Simulation summary

HISS gives the point defect S_P in tetragonal barium manganese phosphide (BaMnP) (P4/nmm) (substituted fraction x = 1/8) (remark: doubtful: it relaxed to a cell whose proportions differ from the given one's by over 8%) a D(E) averaged from about 0.4 eV below to about 0.4 eV above E_F of 0.278 states/eV per atom, a spin polarization P close to the Fermi level of -30.98 %, a cell spin magnetic moment of 33.05 μ_B and a maximum local spin moment of 4.391 μ_B.
r2SCAN+D3(BJ) gives monoclinic Te2O2SeS (Pm) an enthalpy of mixing ΔH_mix from the P21/m end members TeOSe and TeOS of 2.618 meV/atom.
DFT-r2SCAN predicts that the point defect Ag_Cu in orthorhombic zirconium copper phosphide (Zr2CuP) (Amm2) (substituted fraction x = 1/7) has a ΔE_sub of 1.15 eV.
DFT-r2SCAN predicts that the (100) surface of BaGaAlTe4 (P4/nbm) (12.6 Å film) has a calculated lowest direct bandgap of 1.784 eV.
DFT-PBEsol gives V2Co5Ni (I4/mmm) a D(E) averaged from about 0.4 eV below to about 0.4 eV above E_F of 0.949 states/eV per atom, a spin polarization P close to the Fermi level of -7.98 %, a Voigt–Reuss–Hill shear modulus of 154.6 GPa, an isotropic Young's modulus in the Voigt–Reuss–Hill (VRH) scheme of 387.6 GPa, a maximum local spin moment of 0.269 μ_B and an enthalpy of mixing ΔH_mix from the Pm-3m end members VCo3 and VNi3 of -4.064 meV/atom.
evGW@r2SCAN predicts that Pb3Se2Br2 (P-1) has a calculated band gap of 1.78 eV. Experimentally, Pb3Se2Br2 (cubic) has a band gap of 1.48 eV.
MS-B86bl gives the neutral point defect Pd_Ga (site 3 of 3) in tetragonal intermetallic Ca2Pd3AuGa4 (P-4m2) (30-atom cell, μ_i = μ_i(pure element)) (remark: doubtful: it includes the strain energy of another functional's geometry) an E_f of 0.70 eV.
DFT-PBEsol gives the (001) surface plane of monoclinic zirconium titanium nitride (ZrTiN) (C2/m) (thickness t = 4.9 Å) a D(E) averaged from about 0.2 eV below to about 0.2 eV above E_F of 1.142 states/eV per atom.
DFT-r2SCAN gives the point defect S_N (next to 4 Ga and 2 Sc) in monoclinic scandium gallium aluminum nitride (Sc2Ga2AlN5) (C2/m) (substituted fraction x = 1/15) a cell length a of 10.21 Å, a cell parameter along the b axis of 3.052 Å, a cell length c of 7.686 Å, a mean distance between the dopant and its 6 nearest neighbours of 2.426 Å and an atomic volume change ΔΩ/Ω_0 of 8.180 %.
DFT (LDA) predicts that a slab cut parallel to the (100) plane of intermetallic NiAu5 (thickness ≈ 13 Å, indexed as {100} in the underlying tetragonal cell, Ag substituted for the outermost Au) has a D(E) averaged from about 0.2 eV below to about 0.2 eV above E_F of 0.499 states/eV per atom.
DFT-PBEsol gives the point defect W_Ir in A15 V3Ir (substituted fraction x = 1/8) a ΔE_sub of 1.80 eV.
BEEF-vdW gives the point defect Se_S (site 1 of 3) in hexagonal lanthanum manganese gallium sulfide (La3MnGaS7) (P6_3) (substituted fraction x = 1/14) (remark: not the ground state) a cell spin magnetic moment of 10 μ_B and a maximum local spin moment of 4.264 μ_B.
DFT-r2SCAN predicts that rhombohedral yttrium scandium sulfide (Y3Sc5S8) (R-3m) has a D(E) averaged from about 0.4 eV below to about 0.4 eV above E_F of 0.507 states/eV per atom.
BLYP gives a slab cut parallel to the (11-20) plane of titanium(II) selenide (thickness: approx. 8 Å) a D(E) averaged from about 0.2 eV below to about 0.2 eV above E_F of 0.856 states/eV per atom.
DFT-r2SCAN predicts that the point defect In_Pd in tetragonal intermetallic TiPt9Pd2 (P4/mmm) (substituted fraction x = 1/4) has a ΔE_sub of -1.39 eV.
DFT-PBEsol gives the point defect Ni_Si in tetragonal scandium palladium silicide (ScPd5Si) (P4/mmm) (substituted fraction x = 1/4) a D(E) averaged from about 0.4 eV below to about 0.4 eV above E_F of 0.570 states/eV per atom, a spin polarization P close to the Fermi level of -9.53 %, a cell spin magnetic moment of 0.692 μ_B and a maximum local spin moment of 0.456 μ_B.
DFT-r2SCAN predicts that orthorhombic intermetallic Ca6Pt5Ag (Cmmm) has a cell length a of 4.924 Å, a cell parameter along the b axis of 14.81 Å, a cell length c of 7.040 Å, a crystallographic density D_x of 8.566 g/cm^3, an average nearest-neighbor distance of 2.983 Å and a min. internuclear distance of 2.966 Å.
rMS-RPBEl gives Pb substituting for Ti in rhombohedral BaTiO3 (R3m) (1 in 7) (remark: doubtful: it includes the strain energy of another functional's geometry) a ΔE_sub of 7.56 eV.
HISS predicts that the neutral point defect Al_Ni in tetragonal intermetallic Ti2NiAl (I4/mmm) (cell size N_atoms = 32) has a D(E) averaged from about 0.4 eV below to about 0.4 eV above E_F of 0.604 states/eV per atom.
HISS predicts that the neutral point defect V_Rh (site 1 of 2) in tetragonal intermetallic Rh3Ni (I4/mmm) (cell size N_atoms = 32) (remark: doubtful) has a cell spin magnetic moment of 26.46 μ_B.
DFT-r2SCAN predicts that monoclinic Cu4Al4S4Te3Se (Pm) has a volume of 22.0 Å^3/atom.
DFT-HSE06 gives monoclinic indium selenide (In5Se6) (C2/m) a D(E) averaged from about 0.4 eV below to about 0.4 eV above E_F of 0.190 states/eV per atom.
DFT-PBEsol gives the tetragonal Ba2TaS2Se2(100) surface (I4/mmm) (thickness t = 11.9 Å) a vacuum work function of 3.45 eV.
DFT (LDA) gives triclinic As2OS2 (P1) (remark: doubtful: it includes the strain energy of another functional's geometry) a ΔH_f of -0.48 eV atom⁻¹.
DFT-r2SCAN predicts that monoclinic intermetallic RuRhCo2Ni (Cm) has a ΔH_f of 0.10 eV atom⁻¹.
DFT-HSE06 predicts that the (010) surface plane of monoclinic potassium gold cadmium sulfide (KAuCdS2) (P2/c) (thickness t = 16.0 Å) has a calculated band gap of 3.03 eV.
DFT (LDA) predicts that the (111) surface of UAl3 (Pm-3m) (12.2 Å film) (remark: not the ground state; doubtful) has a net magnetization of 0.46 μ_B/atom.
DFT-r2SCAN predicts that CuZnBi (Cmcm) has a D(E) averaged from about 0.2 eV below to about 0.2 eV above E_F of 0.260 states/eV per atom.
DFT (LDA) predicts that the point defect Mn_Al in aluminium nitride (substituted fraction x = 1/36) has a calculated largest gap near E_F of 1.485 eV and a calculated energy gap between occupied and unoccupied states of 0.056 eV. Measurements on undoped AlN (wurtzite, P63mc) find a band gap of 6.1 eV (single crystal, 1.7 K, optical reflectance plus estimated exciton binding energy).
DFT-PBEsol predicts that the neutral point defect Co_Mn in tetragonal intermetallic V2MnCo9 (P4/mmm) (cell size N_atoms = 48) has a D(E) averaged from about 0.4 eV below to about 0.4 eV above E_F of 1.262 states/eV per atom, a spin polarization P close to the Fermi level of 13.18 %, a cell spin magnetic moment of 8.818 μ_B and a maximum local spin moment of 1.814 μ_B.
DFT-r2SCAN gives the point defect Pd_Li in ferroelectric LN (substituted fraction x = 1/14) a calculated largest gap near E_F of 1.053 eV and a calculated energy gap between occupied and unoccupied states of 0.000 eV. When undoped LiNbO3 (R3c) is measured, the optical gap is 3.78 eV.
N12 gives the point defect Cr_Bi in BGO (BGO) (substituted fraction x = 1/8) a calculated largest gap near E_F of 1.924 eV and a calculated energy gap between occupied and unoccupied states of 1.924 eV. As measured, undoped Bi4Ge3O12 (eulytite, I-43d) has a band gap of 4.1 eV (298 K, approximate).